First-principles data

## EuTiO2S (P4/mmm)
PBEsol results
largest atomic spin magnetic moment: 6.490 Bohr magnetons

## fresnoite K2V3O8
PBE+U results
largest atomic spin magnetic moment: 1.020 Bohr magnetons
experimental value: ordered moment 0.72 μB (single crystal, for V, 1.6 K, single-crystal neutron diffraction)

## Ba2TiRuO6 (P4/mmm)
r²SCAN results
remark: doubtful
largest atomic spin magnetic moment: 1.115 Bohr magnetons

## Mn2ZrTiO6 (R3)
PBE results
remark: not the ground state
largest atomic spin magnetic moment: 4.423 Bohr magnetons

## MnTaF7 (P21/m)
r²SCAN results
largest atomic spin magnetic moment: 4.650 Bohr magnetons

## Mn2CrO4 (C2/c)
r²SCAN results
largest atomic spin magnetic moment: 4.369 Bohr magnetons

## alpha-Fe2O3 (R-3c), AFM, alternating (10-10) planes
vdW-DF-cx results
largest atomic spin magnetic moment: 3.499 Bohr magnetons
E − EFM (reference started ferromagnetic): 28.97 meV per Fe atom
experimental value: Fe2O3 (α, corundum, R-3c): ordered moment 5 μB (for Fe)

## VFe10Pd12C6 (F-43m)
PBE results
largest atomic spin magnetic moment: 3.210 Bohr magnetons

## Na2InCrO4 (C2/m), biaxial ε∥ = +1.5%, (001) plane
PBE+U results
largest atomic spin magnetic moment: 2.881 Bohr magnetons

## Sr3FeTeO7 (I4mm)
PBE results
largest atomic spin magnetic moment: 3.653 Bohr magnetons

## CrFe2P (I-4)
PBE results
largest atomic spin magnetic moment: 1.940 Bohr magnetons

## VAl3O6 (R3), under biaxial strain of -3% in the (0001) plane, other dimensions fixed
PBEsol results
largest atomic spin magnetic moment: 1.804 Bohr magnetons

## Nb7Fe6C8 (P6/m)
PBE results
largest atomic spin magnetic moment: 0.850 Bohr magnetons

## Pb2SbVO6 (Pmm2)
HSE06 results
largest atomic spin magnetic moment: 1.010 Bohr magnetons

## K2Fe4O7 (P-31m)
r²SCAN results
largest atomic spin magnetic moment: 4.050 Bohr magnetons

## Fe2Te3O9 (P63/m)
PBE+U results
largest atomic spin magnetic moment: 4.310 Bohr magnetons
experimental value: Fe2Te3O9 (phase not stated): ordered moment 4.6 μB (for Fe, helical structure, plane normal along c, neutron diffraction)